First-principles data

LaVO4 [#88] by r2SCAN -> enthalpy of formation -3.32 eV/atom
HfZrTaSe6 [#146] by optB88-vdW -> enthalpy of formation -1.21 eV/atom
Pt5Ag [Cmmm] by rVV10 (remark: doubtful: it includes the strain energy of another functional's geometry) -> enthalpy of formation 0.04 eV/atom
Hf2Nb2WC5 [R3m] by r2SCAN+SOC (remark: doubtful: it includes the strain energy of another functional's geometry) -> enthalpy of formation -0.71 eV/atom
Pb4CdS3Se2 [R3m] by LAK (remark: doubtful: it includes the strain energy of another functional's geometry) -> enthalpy of formation -0.70 eV/atom
Sr2SnPtO6 [Fm-3m] by PBEsol -> enthalpy of formation -1.86 eV/atom
LuHBrI [P-3m1] by rev-vdW-DF2 -> enthalpy of formation -1.50 eV/atom
KCO2H [#63] by LDA (remark: doubtful: it includes the strain energy of another functional's geometry) -> enthalpy of formation -1.46 eV/atom [experiment: formation enthalpy = -679.7 kJ/mol (298.15 K, critically evaluated thermochemical data)]
YLu2Au3 [#123] by r2SCAN -> enthalpy of formation -0.94 eV/atom
CuAl3As2Se2 [P-4m2] by SCAN+rVV10 -> enthalpy of formation -0.64 eV/atom
Y3Tl [#221] by LDA -> enthalpy of formation -0.29 eV/atom
HfZr3Mo2Si4 [#8] by PET-OMat-S (machine-learned potential) -> enthalpy of formation -0.79 eV/atom
WSeS [#44] by rev-vdW-DF2 -> enthalpy of formation -0.76 eV/atom
Pb2CdZnSe4 [#6] by PET-MAD-S 1.6 (machine-learned potential) -> enthalpy of formation -0.64 eV/atom
Pb2Sn2STe3 [P4mm] by LDA (remark: doubtful: it includes the strain energy of another functional's geometry) -> enthalpy of formation -0.29 eV/atom
LaFe2Ge [#194] by PET-OMat-S (machine-learned potential) -> enthalpy of formation -0.26 eV/atom
MgIrRuNiC [#47] by OFR2 -> enthalpy of formation -0.06 eV/atom
SrTiIrGa [#216] by RPA@r2SCAN -> enthalpy of formation -0.14 eV/atom
Ta3MoC4 [#139] by HSE06 -> enthalpy of formation -0.51 eV/atom
Zr5WZn2 [#139] by MS-B86bl -> enthalpy of formation -0.07 eV/atom
Mo4SSe3Te4 [#8] by r2SCAN+rVV10 -> enthalpy of formation -0.54 eV/atom
Ga2GeTe4 [#119] by PET-MAD-S 1.6 (machine-learned potential) -> enthalpy of formation -0.06 eV/atom
Hg6S2SeTe3 [#12] by LDA (remark: doubtful: it includes the strain energy of another functional's geometry) -> enthalpy of formation -0.07 eV/atom
Sr2IrPt3In4 [#115] by LDA (remark: doubtful: it includes the strain energy of another functional's geometry) -> enthalpy of formation -0.56 eV/atom